Simulation summary

* InMo3S3 (space group P63/m): DFT-HSE06 calculated band gap E$_{g}$ 0.00 eV
* Ce4O9Pd (space group Fmmm): DFT-HSE06 calculated band gap E$_{g}$ 2.33 eV
* Ac$_{2}$La$_{6}$O$_{10}$NF (space group P2/m): DFT-HSE06 calculated band gap E$_{g}$ 3.55 eV
* Sn$_{3}$InNi$_{4}$TaHf$_{3}$ (space group P$\bar{4}$m2): DFT-HSE06 calculated band gap E$_{g}$ 0.43 eV
* AlLa$_{2}$N$_{3}$ (space group C2/c): r2SCANh calculated band gap E$_{g}$ 2.62 eV
* ScK$_{3}$Te$_{3}$ (space group C2/m): r2SCAN+rVV10 calculated band gap E$_{g}$ 2.01 eV
* Pb2Te3 (space group C2/c): r2SCAN+rVV10 calculated band gap E$_{g}$ 0.55 eV
* LiTi16Ta5C14O9 (space group Cm): DFT-r2SCAN calculated band gap E$_{g}$ 0.00 eV
* Zn$_{2}$BaP$_{2}$ (space group I4/mmm): DFT-HSE06 calculated band gap E$_{g}$ 0.53 eV
* WCdSr$_{2}$O$_{6}$ (space group P2$_{1}$/c): DFT-HSE06 calculated band gap E$_{g}$ 4.70 eV
* Ga$_{16}$PdNi$_{7}$S$_{32}$ (space group C2/m): r2SCAN+rVV10 calculated band gap E$_{g}$ 0.87 eV
* TlLaMgWO6 (space group P21/m): DFT-HSE06 calculated band gap E$_{g}$ 3.48 eV
* Cd$_{6}$W$_{5}$V$_{5}$Ti$_{2}$ (space group Amm2): DFT-r2SCAN calculated band gap E$_{g}$ 0.00 eV
* Al$_{2}$MgGe$_{2}$N$_{4}$ (space group P$\bar{3}$m1): DFT-HSE06 calculated band gap E$_{g}$ 2.50 eV
* Al$_{2}$BeC$_{2}$ (space group P6$_{3}$/mmc): DFT-HSE06 calculated band gap E$_{g}$ 0.65 eV
* AlGaO$_{3}$ (space group R$\bar{3}$): evGW0 calculated band gap E$_{g}$ 7.39 eV [measured: AlGaO3 (alloy, R-3c): band gap = 6.45 eV (film, XPS energy-loss onset)]
* N$_{2}$O$_{3}$ (nitrous anhydride) (space group P$\bar{4}$2$_{1}$m): GW (G0W0@r2SCAN) calculated band gap E$_{g}$ 6.90 eV
* TaAuAg$_{2}$Te$_{4}$ (space group P$\bar{4}$2m): HSE06 with spin-orbit coupling calculated band gap E$_{g}$ 1.53 eV
* tetragonal Na3PS4 (space group P-421c): DFT-HSE06 calculated band gap E$_{g}$ 3.44 eV [measured: band gap = 4.05 eV (powder, UV-vis diffuse reflectance)]
* Li2MgSiTe3Se (space group Pna21): DFT-r2SCAN calculated band gap E$_{g}$ 2.10 eV
* Ta$_{11}$Li$_{7}$N$_{16}$ (space group P2/c): DFT-r2SCAN calculated band gap E$_{g}$ 0.00 eV
* Hf$_{3}$MgN (space group Cmcm): DFT-HSE06 calculated band gap E$_{g}$ 0.00 eV
* CoFeMnTi (space group F$\bar{4}$3m): DFT-r2SCAN calculated band gap E$_{g}$ 0.00 eV
* GaKAs$_{4}$ (space group Pnma): DFT-HSE06 calculated band gap E$_{g}$ 0.87 eV